sellaite (magnesium difluoride) by DD-r2SCANH -> calculated Eg^dir 13.67 eV; vs expt.: band gap 12.4 eV (reflectance)